HSE06 hybrid DFT gives rhombohedral CuMgO3 (R-3, no. 148) a magnetic moment per atom of 0.20 μB per atom.
DFT (PBE) predicts that tetragonal SnTiBa2O6 (P4/mmm, no. 123) (-1.6% biaxial strain in the (100) plane) has a calculated band gap of 1.81 eV.
PBE+D3(BJ) predicts that Sb2SeTe2 (R3m) (-0.8% biaxial strain in the (0001) plane) has a calculated band gap of 0.21 eV. When unstrained Sb2SeTe2 (R-3m) is measured, the band gap is 0.34 eV (296 K, optical transmission).
DFT (PBE) gives cubic ScSrLi3Te4 (P-43m, no. 215) a calculated direct band gap of 2.023 eV.